Simulation summary

Formula  Symmetry  Case  Theory  Remark  Result  experiment
BeSe$_2$Zn  P-4m2, No. 115  -1% uniaxial strain along [001]  r2SCAN  -  unit-cell edge length a 3.827 Å; unit cell dimension c 5.411 Å; ρ 4.867 g cm⁻³; mean NN distance 2.307 Å; shortest Zn–X distance (X in the first shell) 2.425 Å; distance from zinc to the furthest atom in its first coordination sphere 2.425 Å  -
ZrPtSe3Te  P3m1  -  r2SCAN+rVV10  -  heat of formation -0.99 eV per atom  -
RePt8  I4/mmm  -  PBEsol  -  wavenumber of the lowest-lying optical phonon at the Brillouin zone centre (negative if imaginary) 83.75 cm^-1  -
rock-salt hafnium nitride  Fm-3m, No. 225  +1.2% uniaxial strain along [111]  r2SCAN  -  unit-cell edge length a 4.533 Å; ρ 13.73 g cm⁻³; mean NN distance 2.266 Å; shortest Hf–X distance (X in the first shell) 2.266 Å; distance from hafnium to the furthest atom in its first coordination sphere 2.266 Å; average Poisson strain -0.351 %  unstrained HfN (Fm-3m): a = 4.525 Å, density 14 g/cm³
MoAgGa2  P4/mmm  -  PBEsol  -  V/N 15.1 Å³/atom  -
MoNi$_2$P$_2$  P-3m1, No. 164  -  mBEEF  -  V/N 12.8 Å³/atom  -
LiInS2  I4/mcm  -  r2SCAN+rVV10  doubtful: it includes the strain energy of another functional's geometry  heat of formation -0.97 eV per atom  -
K$_3$NbO$_4$  Imm2, No. 44  -  HSE06  -  calculated bandgap 4.24 eV  -